Formula & Symmetry & expt. & Method & Result \\
\hline
CaMg2O8Sb2 & P-3 & - & HSE & ΔH_f -2.00 eV atom⁻¹ \\
half-Heusler TiPtGe & F-43m & a = 5.935 Å (powder, diffraction) & HSE & lattice parameter a 5.931 Å; density ρ 10.04 g/cc; nearest-neighbor distance averaged over all atoms 2.568 Å; shortest Pt–X distance (X in the first shell) 2.568 Å; maximum distance from Pt to its first-shell neighbors 2.568 Å \\
BCTi2 & Amm2 & - & PET-MAD-S 1.6 (machine-learned potential) & volume 9.8 Å³ per atom \\
1T-Te2V & P-3m1 & - & r2SCAN+D3(BJ)+SOC & magnetic moment 0.43 Bohr magnetons per atom \\